DFT results

W3NbAl2N2 [P3m1] by DFT (PBEsol) -> energy of formation -0.27 eV/atom
Sc6Zn6SnSi2 [C2/m] by r2SCAN meta-GGA -> energy of formation -0.46 eV/atom
Zr4C2AsO [R-3m] by r2SCAN meta-GGA -> energy of formation -1.55 eV/atom
ordered Sr0.5Ca0.5Sn0.5Ge0.5Se2 [P1] by BLYP (remark: doubtful: it includes the strain energy of another functional's geometry) -> energy of formation -1.26 eV/atom
MnFe15 [Pm-3m] by OFR2 (remark: doubtful: it includes the strain energy of another functional's geometry) -> energy of formation 0.01 eV/atom
YSn2 [I41/amd] by r2SCAN+SOC -> energy of formation -0.40 eV/atom; vs observed: YSn2 (Cmcm): formation enthalpy = -194.5 kJ/mol (direct isoperibol calorimetry)
MnCuSi [Cm] by HSE06 hybrid DFT (remark: doubtful: it includes the strain energy of another functional's geometry) -> energy of formation 0.12 eV/atom
NaTiHfTe4 [Cm] by HSE06 hybrid DFT (remark: doubtful: it includes the strain energy of another functional's geometry) -> energy of formation -0.94 eV/atom
HfSn2PtSe8 [P3m1] by r2SCAN meta-GGA (remark: doubtful: it includes the strain energy of another functional's geometry) -> energy of formation -0.71 eV/atom
MgSr [Pm-3m] by BLYP -> energy of formation -0.15 eV/atom
ZnGeSe [P3m1] by HSE06 hybrid DFT -> energy of formation 0.00 eV/atom
BaAl2SnO6 [P4/mmm] by DFT-LDA (remark: doubtful: it includes the strain energy of another functional's geometry) -> energy of formation -2.59 eV/atom
Ti2SnZrS8 [P3m1] by DFT-LDA (remark: doubtful: it includes the strain energy of another functional's geometry) -> energy of formation -1.24 eV/atom
Sc2Pt9Ga [P4/mmm] by r2SCAN meta-GGA -> energy of formation -0.91 eV/atom
LaRuPtSi2 [P4/nmm] by DFT-LDA (remark: doubtful: it includes the strain energy of another functional's geometry) -> energy of formation -1.02 eV/atom
Au3Ag4Cu2Bi3 [P3m1] by PET-MAD-S 1.6 (machine-learned potential) -> energy of formation 0.25 eV/atom